Calculated properties

Formula, Symmetry, System, Method, Remark, Average volume per atom [Å3/atom], expt.
Au1 Cs1 O1, Cmcm, -, PBEsol, -, 29.7, Au1 Cs1 O1 (I4/mmm): volume 26.54 Å³/atom (diffraction)
GeSi3, P3m1, -, LDA, -, 20.0, -
CsAlF4, I-4m2, -, r²SCAN, -, 19.1, CsAlF4 (P-62m): volume 16.12 Å³/atom (diffraction)
Al4 Cu1 Ni1 Rh1 Ru1, Pmm2, 1 + 1 superlattice, PBEsol, -, 12.8, -
As1 Cd2 Cl1, P3m1, -, RPBE, doubtful: it relaxed to a cell whose proportions differ from the given one's by over 8%, 35.4, -
ordered Ba0.5Sr0.5HfO3, Fm-3m, -, r²SCAN, -, 14.1, -
omeiite (OsAs2), Pnnm, -, PET-OMat-S (machine-learned potential), -, 17.4, "volume 16.66 Å³/atom (298 K, diffraction)"
Ag1 F4 Y1, R-3m, -, LDA, -, 13.7, -
fcc iridium, -, -, MACE-MPA-0 (machine-learned potential), -, 14.3, volume 14.15 Å³/atom (diffraction)
ordered ZrGe0.5Si0.5S, P-4m2, -, PBEsol, -, 16.9, -
ScVGaAs, Pmn21, -, PET-OMAD-S (machine-learned potential), -, 16.1, -
As1 Ca1 Cd1 H1, P4/mmm, 1 + 1 superlattice, MACE-MPA-0 (machine-learned potential), -, 20.1, -
ordered Mg0.25Cd0.25Zn0.5O, P3m1, 3 + 3 superlattice, SevenNet-0 (machine-learned potential), -, 13.4, -
ordered GaP0.5Sb0.25As0.25, Pm, 2 + 2 superlattice, PET-OMAD-S (machine-learned potential), -, 22.6, -
Pd2BiSn, P-6m2, -, PBEsol, -, 20.9, -
ordered CuTa0.5Nb0.5O3, R-3, 1 + 1 superlattice, LDA, -, 10.7, -
wurtzite mercury sulfide, -, -, PBEsol, -, 25.6, HgS (F-43m): volume 25.05 Å³/atom (diffraction)
ordered Cd0.5Zn0.25Hg0.25S0.5Se0.5, R3m, 2 + 2 superlattice, PET-OMAD-S (machine-learned potential), -, 25.1, -
Au1 Na1 O1, Cmme, -, AM05, -, 18.7, -
Ag1 Cu2 Pt1, P4/mmm, -, EAM (force field), -, 13.7, -
TiZrGe, Cmcm, -, PBEsol, -, 17.9, -
Mo2Ni2Cu2AlIr, Pmmm, 2 + 2 superlattice, PBE, -, 13.3, -
Co1 Fe2 Ni2 Pd2 Pt1, Pmmm, 1 + 1 superlattice, PBE, -, 13.0, -
ordered Si0.5Ge0.5O2, F-43m, -, LDA, -, 18.9, -
Ru4Zn2SnGe, P4/mmm, 3 + 3 superlattice, PET-OMat-S (machine-learned potential), -, 14.6, -
Mo1 S4 Ti1, P-6m2, -, PBE+D3(BJ), -, 17.7, -
Cs1 Se3 Ta1, P6_3mc, -, PET-OMat-S (machine-learned potential), -, 33.0, -
ordered CoNiSi0.5Ge1.5, P1, 2 + 2 superlattice, r²SCAN, -, 12.7, -
O6 S1 Se1 Sr2, P-1, 2 + 2 superlattice, r²SCAN, -, 14.7, -
ordered Sr0.5Ba0.5Hf0.5Zr0.5O3, P4mm, 1 + 1 superlattice, PBEsol, -, 14.2, -
Pd1 Pt1 Si4 Zr2, Pm, 1 + 1 superlattice, PET-OMAD-S (machine-learned potential), -, 15.4, -
ordered Sn0.5Ge0.5S1.5Se0.5, P3m1, 1 + 1 superlattice, optB88-vdW, -, 22.9, -